Crystal & System & experiment & Theory & Net magnetic moment [μB/atom] \\
\hline
hexagonal Fe3Sn & +1% uniaxial deformation along [1-100] & unstrained Fe3Sn (P63/mmc): saturation moment per atom = 1.7 μB (single crystal, 2 K, SQUID magnetometry) & HSE12 & 2.24 \\